First-principles data

r²SCAN+D3(BJ) gives a Cl substitutional on O (next to 1 Cd and 3 Sn) in CdSn2O3 (space group C2/m) (1 in every 18 substituted) a unit cell dimension a of 10.08 Å, a unit-cell edge length b of 5.499 Å, a c lattice constant of 8.756 Å, a mean dopant–neighbour distance over the 4 closest atoms of 2.830 Å and a change in average atomic volume of 3.624 %.
PBEsol gives a La substitutional on Ce in Ce2ZrS6 (space group P-3m1) (1 in every 8 substituted) a unit cell dimension a of 4.616 Å, a c lattice constant of 10.55 Å, a mean dopant–neighbour distance over the 8 closest atoms of 2.906 Å and a change in average atomic volume of 0.682 %.
PBE predicts that gallium antimonide (GaSb) (space group I-4m2) has a unit cell dimension a of 4.400 Å, a c lattice constant of 6.204 Å, a crystal density of 5.295 g/cc, an average nearest-neighbor distance of 2.692 Å and a Ga–neighbour distance averaged over the 4 closest atoms of 2.692 Å. Measurements on GaSb (F-43m) find a density of 5.6137 g/cm³ (single crystal, 298 K).
PBE predicts that a sheet of silicon phosphide (SiP) has a unit cell dimension a of 3.537 Å, a unit-cell edge length b of 20.56 Å and a thickness d from the bottommost to the topmost atom of 4.729 Å.
PBEsol predicts that an Al substitutional on Si (site 4 of 4) in GeSnSi4N8 (space group P1) (1 in every 8 substituted) has a unit cell dimension a of 5.790 Å, a unit-cell edge length b of 5.842 Å, a c lattice constant of 5.839 Å, a mean dopant–neighbour distance over the 4 closest atoms of 1.926 Å and a change in average atomic volume of 1.303 %.
PBE predicts that a (001) film of RhGe (about 10 Å thick) has a unit cell dimension a of 3.357 Å, a unit-cell edge length b of 5.711 Å, an average nearest-neighbor distance of 2.468 Å and a thickness d from the bottommost to the topmost atom of 8.472 Å.
r²SCAN gives Al substituting for Ge in GeSi4C (space group P3m1) (1 in 4) a unit cell dimension a of 3.598 Å, a c lattice constant of 9.155 Å, an average distance from the dopant site to its nearest neighbor of 1.974 Å and a change in average atomic volume of -0.599 %.
PBEsol gives a Cu substitutional on Zn in ZnN2H4Se (space group P2_1) (1 in every 4 substituted) a unit cell dimension a of 3.744 Å, a unit-cell edge length b of 6.396 Å, a c lattice constant of 7.321 Å, an average distance from the dopant site to its nearest neighbor of 2.046 Å and a change in average atomic volume of -1.494 %.
PBEsol gives a Sb substitutional on Ta in TaSi2C3 (space group P3m1) (1 in every 4 substituted) a unit cell dimension a of 3.165 Å, a c lattice constant of 8.094 Å, a mean dopant–neighbour distance over the 4 closest atoms of 2.147 Å and a change in average atomic volume of 1.105 %.
r²SCAN predicts that Si3C2Ge (space group P2_1) has a unit cell dimension a of 3.291 Å, a unit-cell edge length b of 5.541 Å and a c lattice constant of 8.882 Å.
LDA gives Na substituting for Ba in BaSrTiSnO6 (space group F-43m) (1 in 4) a unit cell dimension a of 7.919 Å, a mean dopant–neighbour distance over the 12 closest atoms of 2.808 Å and a change in average atomic volume of -1.039 %.
PBE+D3(BJ) predicts that Sb substituting for Se (site 1 of 2) in gamma-GaSe (space group R3m) (under -1% of biaxial strain in the (0001) plane, 1 in 14) has a unit cell dimension a of 3.742 Å, a c lattice constant of 23.70 Å, a mean dopant–neighbour distance over the 3 closest atoms of 2.583 Å and a change in average atomic volume of -1.226 %.
PBE predicts that Cl substituting for O (site 1 of 8) in Hf2ZrTiO8 (space group Pm) (1 in 16) has a unit cell dimension a of 6.182 Å, a unit-cell edge length b of 3.903 Å, a c lattice constant of 9.800 Å, a mean dopant–neighbour distance over the 3 closest atoms of 2.781 Å and a change in average atomic volume of -1.798 %.
r²SCAN gives ZrHf3O8 (space group P2/m) a unit cell dimension a of 4.830 Å, a unit-cell edge length b of 3.219 Å and a c lattice constant of 9.661 Å.
r²SCAN gives a Hf substitutional on Zr in ZrCuSi2 (space group P4/nmm) (Hf doping level: 25%) a unit cell dimension a of 3.681 Å, a c lattice constant of 9.072 Å, a mean dopant–neighbour distance over the 12 closest atoms of 2.854 Å and a change in average atomic volume of -0.662 %.
PBE predicts that LaTiSi2 (space group Pmc21) has a unit cell dimension a of 3.731 Å, a unit-cell edge length b of 6.298 Å and a c lattice constant of 7.234 Å.
PBE predicts that a Ge substitutional on Sn in HfSn2SiO8 (space group C2/m) (1 in every 6 substituted) has a unit cell dimension a of 9.184 Å, a unit-cell edge length b of 6.189 Å, a c lattice constant of 4.701 Å, a mean dopant–neighbour distance over the 6 closest atoms of 1.954 Å and a change in average atomic volume of -2.074 %.
PBE gives Al2GaP3 (space group P3m1) a unit cell dimension a of 3.895 Å and a c lattice constant of 9.528 Å.
r²SCAN gives a Sb substitutional on As in CeMg2Si2-type BaPd2As2 (Sb doping level: 12.5%) a unit cell dimension a of 4.395 Å, a c lattice constant of 5.880 Å, a mean dopant–neighbour distance over the 6 closest atoms of 2.770 Å and a change in average atomic volume of 2.061 %.
PBE gives a C substitutional on N (next to 2 Hf, 2 Ti and 2 Zr) in HfZr2TiN4 (space group Cmmm) (C doping level: 6.25%) a unit cell dimension a of 6.381 Å, a unit-cell edge length b of 9.044 Å, a c lattice constant of 3.203 Å, a mean dopant–neighbour distance over the 6 closest atoms of 2.234 Å and a change in average atomic volume of 0.415 %.
r²SCAN gives Ba2SrHf3O9 (space group Cmmm) a unit cell dimension a of 5.864 Å, a unit-cell edge length b of 17.57 Å and a c lattice constant of 4.144 Å.
PBE+D3(BJ) predicts that PTaC2 (space group P3m1) has a unit cell dimension a of 3.133 Å, a c lattice constant of 12.51 Å, a crystal density of 7.373 g/cc, an average nearest-neighbor distance of 1.950 Å and a mean interlayer spacing ⟨d⟩ of 12.51 Å.
PBEsol predicts that a Bi substitutional on Te in Ge2STe (space group Pm) (biaxially strained by -1% in the ordered crystal's own (001) plane, 1 out of 8) has a unit cell dimension a of 4.133 Å, a unit-cell edge length b of 3.924 Å, a c lattice constant of 5.809 Å, a mean dopant–neighbour distance over the 6 closest atoms of 2.903 Å and a change in average atomic volume of 0.107 %.
PBEsol gives In2BAlN4 (space group I-4) a unit cell dimension a of 4.562 Å and a c lattice constant of 8.535 Å.
PBEsol gives molybdenum mononitride (MoN) (space group Amm2) (-3% biaxial strain in the (10-10) plane) a unit cell dimension a of 2.741 Å, a unit-cell edge length b of 2.759 Å and a c lattice constant of 5.034 Å.
r²SCAN predicts that cadmium aluminum selenide (CdAl2Se4) (space group C2) has a unit cell dimension a of 8.232 Å, a unit-cell edge length b of 10.76 Å, a c lattice constant of 5.822 Å, a crystal density of 4.392 g/cc, an average nearest-neighbor distance of 2.436 Å and a Cd–neighbour distance averaged over the 4 closest atoms of 2.662 Å. Experiment gives CdAl2Se4 (tetragonal, chalcopyrite type, I-4) a density of 4.5 g/cm³ (experimental).
r²SCAN predicts that a sheet of TaSnSe4 has a unit cell dimension a of 3.672 Å, a unit-cell edge length b of 6.772 Å, an average nearest-neighbor distance of 2.621 Å, a thickness d from the bottommost to the topmost atom of 3.089 Å and a Se–neighbour distance averaged over the 3 closest atoms of 2.678 Å.
PBE predicts that an Al substitutional on Si (next to 4 Pd and 2 Pt) in PtPdSi2 (space group P4mm) (1 in every 16 substituted) has a unit cell dimension a of 3.415 Å, a c lattice constant of 5.025 Å, a mean dopant–neighbour distance over the 6 closest atoms of 2.583 Å and a change in average atomic volume of 0.077 %.
PBEsol gives lead hafnate (PbHfO3) (space group Pbam) a unit cell dimension a of 5.839 Å, a unit-cell edge length b of 11.70 Å and a c lattice constant of 8.151 Å. When PbHfO3 (Pbam) is measured, a = 5.84, b = 11.706, c = 8.175 Å (powder neutron diffraction, on the paper's own axes).
PBEsol gives a Pb substitutional on Al in In3AlP4 (space group P-42m) (-2.4% (001) epitaxial strain, dopant fraction 1/4) a unit cell dimension a of 5.655 Å, a c lattice constant of 6.012 Å, a mean dopant–neighbour distance over the 4 closest atoms of 2.674 Å and a change in average atomic volume of 1.979 %.
r²SCAN predicts that an Al substitutional on Zn (site 3 of 3) in MgZn3O4 (space group P3m1) (1 in every 12 substituted) has a unit cell dimension a of 3.249 Å, a c lattice constant of 10.37 Å, a mean dopant–neighbour distance over the 4 closest atoms of 1.804 Å and a change in average atomic volume of -0.078 %.
PBE predicts that Mg substituting for Ga in ScInGaAlS6 (space group R3) (1 in 4) has a unit cell dimension a of 6.352 Å, a c lattice constant of 17.38 Å, a mean dopant–neighbour distance over the 6 closest atoms of 2.557 Å and a change in average atomic volume of 0.620 %.